Simulation summary

* La3Ni2N3P2 (space group I4/mmm, tetragonal), neutral vacancy on the N sublattice (next to 6 La), 50-atom host supercell, chemical potentials taken from the elemental phases: SevenNet-0 (machine-learned potential) ΔE_f 2.07 eV
* Cd6SO5 (space group R3, rhombohedral): MACE-MPA-0 (machine-learned potential) E_f -1.04 eV/atom
* As5Te7I (space group P1), neutral I-on-Te antisite (site 3 of 7), 26-atom cell, from the pure elements: PBEsol+D3(BJ) (remark: doubtful: it includes the strain energy of another functional's geometry) ΔE_f -0.34 eV
* BaMg3La2 (space group P4/mmm), (101) surface, 11.4 Å film: PET-MAD-S 1.6 (machine-learned potential) γ_surf 0.77 J/m^2
* LiPb5Cd2Te8 (space group P1, triclinic), two dopants in close proximity: HSE06 (remark: doubtful: it includes the strain energy of another functional's geometry) pair interaction energy E_int (negative values indicate attraction) 0.346 eV
* RbVBr3 (space group P63/mmc, hexagonal), (10-10) surface, d_slab = 12.7 Å: PBEsol maximum site-projected spin moment 2.469 Bohr magnetons
* YFeC (space group P42/mmc, tetragonal), Sr replacing Y, site fraction 1/8: PBEsol substitution energy E_sub 2.27 eV
* Cd4Sn5GeO16 (space group P-1, triclinic), neutral Sn interstitial, 26-atom host supercell, chemical potentials taken from the elemental phases: WC (remark: doubtful: it includes the strain energy of another functional's geometry) ΔE_f 0.13 eV
* WPt2Ge3 (space group Pmc21, orthorhombic), (010) surface, d_slab = 9.3 Å: r2SCAN γ_surf 2.19 J/m^2
* NaAg2SbBr6 (space group R3, rhombohedral), neutral vacancy on the Ag sublattice (site 2 of 2), 30-atom host supercell, chemical potentials taken from the elemental phases: PBEsol ΔE_f 0.45 eV
* Ag4GaSn (space group C2/m, monoclinic), neutral vacancy on the Ag sublattice (next to 7 Ag, 1 Ga and 4 Sn), 24-atom host supercell, chemical potentials taken from the elemental phases: PBEsol ΔE_f 0.35 eV
* ordered Nb2Te2.5S0.5 (space group Cm, monoclinic): MACE-MPA-0 (machine-learned potential) (remark: doubtful: the cell and its end members may not have kept one structure) energy of mixing ΔE_mix (reference states: Nb2Te3 and Nb2S3, both in space group C2/m) 19.3 meV/atom
* CrIrAl2 (space group Fm-3m), (110) surface, 4.2 Å film: BEEF-vdW net spin moment 0.99 μ_B/atom
* Ta2Rh (space group I4/mcm), (101) surface, 11.9 Å film: optB88-vdW (remark: doubtful: it includes the strain energy of another functional's geometry) γ_surf 2.76 J/m^2
* ε-indium monoselenide, Cd replacing In (site 2 of 2), site fraction 1/16: r²SCAN+D3(BJ) (remark: doubtful: the moment doesn't fit the electron count, so bands are partly filled on this k-mesh) theoretical maximum gap around the Fermi energy 0.538 eV, theoretical HOMO-LUMO gap 0.000 eV [measured: undoped InSe (P-6m2): band gap = 1.31 eV (4 K, near-band-edge photoluminescence peak)]
* DyAgCu4 (space group F-43m, cubic): PBEsol length of lattice vector a 7.029 Å [measured: a = 7.112 Å (AuBe5 type, powder, X-ray diffraction)]
* NaLiZnSe2 (space group C2/m, monoclinic), (010) surface, d_slab = 8.1 Å: r²SCAN+rVV10+SOC (remark: doubtful: it includes the strain energy of another functional's geometry) γ_surf 0.58 J/m^2
* CdAlAsSe (space group R3m, rhombohedral): HSE06 mean atomic volume 25.5 Å³ per atom
* BaAgI3 (space group C2/m, monoclinic), (001) surface, d_slab = 20.3 Å: HSE06 ionisation energy 5.93 eV
* Fe6Ga2Al (space group C2/m, monoclinic): PBEsol (remark: without LO-TO splitting) maximum zone-center phonon frequency (no LO-TO splitting) 371 cm^-1
* Li4OBrCl (space group Cmcm, orthorhombic): r2SCAN mean atomic volume 14.0 Å³ per atom
* La2Ni4Sb2CN (space group C2/m, monoclinic): MACE-MPA-0 (machine-learned potential) mean atomic volume 16.7 Å³ per atom
* YCu2Bi2Te2O4 (space group I4/mmm), neutral Cu-on-Te antisite, 33-atom cell: rVV10 N(E) within ~0.4 eV of E_F 0.186 states/eV per atom
* tin disulfide (space group R-3m, rhombohedral), Ir replacing Sn (site 1 of 2), site fraction 1/12: r2SCAN net magnetic moment of the simulation cell (spin only) 1 Bohr magnetons, maximum site-projected spin moment 0.394 Bohr magnetons